{"compound": "Fe3RhIr2", "space_group": "Cmmm", "method": "r2SCAN", "volume [Å³/atom]": 13.3}
{"compound": "Ti3MnIr4", "space_group": "P4/mmm", "method": "r2SCAN", "volume [Å³/atom]": 14.8}
{"compound": "La2AgZn3Ga4", "space_group": "P-4m2", "method": "r2SCAN", "volume [Å³/atom]": 19.9}
{"compound": "alpha-Mn2V2O7", "space_group": "P-1", "method": "r2SCAN+U", "volume [Å³/atom]": 12.8, "experiment": "Mn2V2O7 (C2/m): volume = 12.85 Å³/atom (diffraction)"}
{"compound": "TiNiPtGa", "space_group": "F-43m", "method": "r2SCAN", "volume [Å³/atom]": 13.9}
{"compound": "Li2EuGeO4", "space_group": "I-42m", "method": "r2SCAN", "volume [Å³/atom]": 11.7}
{"compound": "Ba2ZnGa2", "space_group": "C2/m", "method": "r2SCAN", "volume [Å³/atom]": 29.4}
{"compound": "Cs2HgZn2Se4", "space_group": "C2/m", "method": "r2SCAN+rVV10", "volume [Å³/atom]": 29.0}
{"compound": "La4Ag3Ga2", "space_group": "P-3m1", "method": "r2SCAN", "volume [Å³/atom]": 26.0}
{"compound": "PdSnAs", "space_group": "P21/c", "method": "r2SCAN", "volume [Å³/atom]": 20.5}
{"compound": "KTmCdBr6", "space_group": "P-31c", "method": "r2SCAN+rVV10", "volume [Å³/atom]": 33.8}
{"compound": "Co6OF11", "space_group": "Amm2", "method": "r2SCAN+U", "volume [Å³/atom]": 11.5}
{"compound": "InTe2", "space_group": "C2/m", "method": "r2SCAN+rVV10", "volume [Å³/atom]": 32.6}
{"compound": "NiMn5Cl12", "space_group": "C2/m", "method": "r2SCAN+U+rVV10", "volume [Å³/atom]": 22.4}
{"compound": "SnSe", "space_group": "Cmcm", "method": "r2SCAN+rVV10", "volume [Å³/atom]": 33.4, "experiment": "SnSe (Fm-3m): volume = 27.27 Å³/atom (diffraction)"}
{"compound": "VP4O12", "space_group": "C2/m", "method": "r2SCAN+U", "volume [Å³/atom]": 15.8}
{"compound": "Ba4Sm2Cu2O9", "space_group": "P-4n2", "method": "r2SCAN", "volume [Å³/atom]": 16.1, "experiment": "volume = 16.50 Å³/atom (diffraction)"}
{"compound": "half-Heusler YPtBi", "method": "r2SCAN+rVV10", "volume [Å³/atom]": 24.8}
{"compound": "LaScIr2Ga2", "space_group": "P-3m1", "method": "r2SCAN", "volume [Å³/atom]": 19.6}
{"compound": "Co4Ir3", "space_group": "P-1", "method": "r2SCAN", "volume [Å³/atom]": 12.7}
{"compound": "LiTlMoBr6", "space_group": "P-3", "method": "r2SCAN+U+rVV10", "volume [Å³/atom]": 29.1}
{"compound": "Rb3GaSb2", "space_group": "Ibam", "method": "r2SCAN+rVV10", "volume [Å³/atom]": 40.5}
{"compound": "C2H4Li2N2O6S", "space_group": "P21/c", "method": "r2SCAN+rVV10", "volume [Å³/atom]": 9.4, "experiment": "volume = 9.63 Å³/atom (110 K, diffraction)"}
{"compound": "Cs3Pr3NpS8", "space_group": "R-3m", "method": "r2SCAN+rVV10", "volume [Å³/atom]": 32.9}